{"compound": "VO(PO4)", "space_group": "P4/n", "method": "hybrid DFT (HSE06)", "computed E_g (direct) [eV]": 3.72}
{"compound": "Ca3SnTe4", "space_group": "R-3m, No. 166", "method": "hybrid DFT (HSE06)", "computed E_g (direct) [eV]": 1.91}
{"compound": "Br3Li6Se4Ta", "space_group": "R3, No. 146", "method": "hybrid DFT (HSE06)", "computed E_g (direct) [eV]": 3.68}
{"compound": "BaTiO(BO3)F", "space_group": "P63", "method": "DFT (r2SCAN)", "computed E_g (direct) [eV]": 4.64}
{"compound": "BaLaO9Si3Tl", "space_group": "P-1, No. 2", "method": "hybrid DFT (HSE06)", "computed E_g (direct) [eV]": 4.94, "bandgap calculated with spin–orbit coupling (SOC) [eV]": 4.71}
{"compound": "Mn7S10Sb2", "space_group": "C2/m, No. 12", "method": "hybrid DFT (HSE06)", "computed E_g (direct) [eV]": 2.00}
{"compound": "MgAl2O4", "space_group": "Imma", "method": "r2SCANh", "computed E_g (direct) [eV]": 6.64, "calculated density [g/cm^3]": 3.67, "energy above the lowest-energy combination of other phases [meV/atom]": 41, "experiment": "MgAl2O4 (spinel, Fd-3m): density = 3.583 g/cm³ (at STP)"}
{"compound": "BiLa2NO3TeTh2", "space_group": "Pm, No. 6", "method": "hybrid DFT (HSE06)", "computed E_g (direct) [eV]": 0.97, "calculated density [g/cm^3]": 8.62, "energy above the lowest-energy combination of other phases [meV/atom]": 55}
{"compound": "MgHg3As16", "space_group": "P21", "method": "hybrid DFT (HSE06)", "computed E_g (direct) [eV]": 0.98}
{"compound": "CuO8Ta3", "space_group": "Ibam, No. 72", "method": "r2SCANh", "computed E_g (direct) [eV]": 2.29, "bandgap calculated with spin–orbit coupling (SOC) [eV]": 2.21, "calculated density [g/cm^3]": 9.18, "energy above the lowest-energy combination of other phases [meV/atom]": 23}
{"compound": "AsP", "space_group": "P3m1", "method": "hybrid DFT (HSE06)", "computed E_g (direct) [eV]": 1.95, "experiment": "P0.5As0.5 (alloy, Cmce): band gap = 0.26 eV (absorption edge from polarised infrared reflection)"}
{"compound": "Sr2AuSb", "space_group": "Fm-3m", "method": "hybrid DFT (HSE06)", "computed E_g (direct) [eV]": 0.98}
{"compound": "BiK2O6V", "space_group": "P212121, No. 19", "method": "hybrid DFT (HSE06)", "computed E_g (direct) [eV]": 2.83}
{"compound": "Sc2Si2O7 (scandium pyrosilicate)", "space_group": "P21/c, No. 14", "method": "hybrid DFT (HSE06)", "computed E_g (direct) [eV]": 6.89}
{"compound": "ordered Hg2GaTe3I0.5Br0.5", "space_group": "Cm, No. 8", "method": "r2SCAN+rVV10", "computed E_g (direct) [eV]": 0.63}
{"compound": "3R-molybdenum(IV) selenide", "method": "hybrid DFT (HSE06)", "computed E_g (direct) [eV]": 1.89, "bandgap calculated with spin–orbit coupling (SOC) [eV]": 1.37, "experiment": "MoSe2 (P63/mmc): smallest direct gap = 1.42 eV (bulk); MoSe2 (R3m): optical gap = 1.54 eV (nanostructure, 1 layer, photoluminescence)"}